DFT results

* KAgCrF$_{6}$ in Imma: r²SCAN largest single-site spin moment (m$_{max}$) 2.710 μ_B
* HfVO$_{4}$ in Pmn2$_{1}$: LAK largest single-site spin moment (m$_{max}$) 1.009 μ_B
* LiMnO$_{2}$ in P2/c, sheared by +3% between the [001] and [010] axes: GGA-PBE largest single-site spin moment (m$_{max}$) 3.443 μ_B, E$_{strained}$ − E$_{unstrained}$ 1.551 meV/atom, τ 1.756 GPa; vs measured: LiMnO2 (Pmmn): ordered moment = 3.69 μB (for Mn, at 11 K, by neutron diffraction, on a powder)
* ZrVSe2Te2, sheet: HSEsol (remark: doubtful) largest single-site spin moment (m$_{max}$) 1.738 μ_B
* FeSbO$_{4}$ in F222: LDA+U largest single-site spin moment (m$_{max}$) 4.005 μ_B
* CdCl2-type CoCl$_{2}$: LDA+U largest single-site spin moment (m$_{max}$) 2.691 μ_B; vs measured: ordered moment = 3.1 μB (rhombohedral, for Co, neutron diffraction)
* SrCaPbFeO$_{6}$ in F$\bar{4}$3m: GGA-PBE largest single-site spin moment (m$_{max}$) 2.807 μ_B
* GdMn4B4 in P42/nmc: PBE+U largest single-site spin moment (m$_{max}$) 6.880 μ_B
* VTaO$_{4}$ in P$\bar{4}$m2: AM05 largest single-site spin moment (m$_{max}$) 1.835 μ_B
* Rb$_{2}$NaCr$_{3}$F$_{12}$ in R$\bar{3}$m: PBE+U largest single-site spin moment (m$_{max}$) 2.900 μ_B
* 6H-perovskite Ba$_{3}$Ir$_{2}$NiO$_{9}$: r²SCAN largest single-site spin moment (m$_{max}$) 1.730 μ_B
* Y2Mn2O7 in Fd-3m, spins ferromagnetic: LDA+U largest single-site spin moment (m$_{max}$) 2.995 μ_B
* LaBiFe$_{2}$O$_{6}$ in R3, +0.8% biaxial strain parallel to (0001): HSE largest single-site spin moment (m$_{max}$) 4.052 μ_B
* GdZnPO in R-3m, -0.5% uniaxial strain along [1-100]: GGA-PBE largest single-site spin moment (m$_{max}$) 6.876 μ_B
* RbCrW$_{2}$O$_{8}$ in P$\bar{3}$m1: PBE+U largest single-site spin moment (m$_{max}$) 2.870 μ_B
* Li$_{4}$MnCo$_{3}$O$_{8}$ in R$\bar{3}$m: r²SCAN largest single-site spin moment (m$_{max}$) 2.849 μ_B